Calculated properties

[PBEsol] C14 YOs2 (space group P63/mmc), (10-10) surface, film thickness 9.1 Å: surface energy = 2.37 J/m²
[PET-OMAD-S (machine-learned potential)] LiCu2VS4 (space group P-42m) (remark: doubtful: the cell and its end members may not have kept one structure): energy of mixing from Cu3VS4 and Li3VS4 in the P-43m structure = -6.272 meV/atom
[LDA] ordered MoS0.5Se1.5 (space group P3m1), neutral F interstitial, pure-element reservoirs, 24-atom supercell (remark: doubtful: it includes the strain energy of another functional's geometry): formation energy = -0.80 eV
[PBEsol] As3P (space group R-3m): lattice constant a = 7.434 Å, lattice constant c = 10.00 Å
[r²SCAN] epsilon-TiH2 (space group I4/mmm), O substitutional on H, 6.25% O substitution: lattice constant a = 3.152 Å, lattice constant c = 4.458 Å, mean distance from the doped site to its 10 nearest neighbours = 2.152 Å, change in volume per atom = 3.649 %
[PBEsol] CoPtAl2 (space group P21), (001) surface, film thickness 9.4 Å: density of states within about 0.2 eV of the Fermi level = 0.642 states/eV per atom, largest spin moment on one atom = 0.000 μB
[PBEsol] ordered Mg0.2Zn0.8O (space group C2/m), (100) surface, film thickness 4.3 Å: work function = 5.06 eV
[r²SCAN] MnNiCl4, 2D form: largest spin moment on one atom = 4.399 μB
[LAK] monoclinic InSe (space group C2/m), sheet, 1 layer: electron affinity = 3.54 eV [measured: InSe (layered, R3m): electron affinity 4.45 eV (few layers)]
[RPBE] layered hexagonal AlN, (11-20) surface, film thickness 16.5 Å: calculated band gap = 2.08 eV [measured: bulk AlN (phase not stated): band gap 6.2 eV (extrapolated to 0 K, Varshni fit)]
[WC] TiO2 (space group P63/mmc): volume = 24.2 Å³ per atom [measured: TiO2 (P42/mnm): volume 10.39 Å³/atom (diffraction)]
[PBEsol] MoV4Si3 (space group I4/mcm): formation energy = -0.58 eV per atom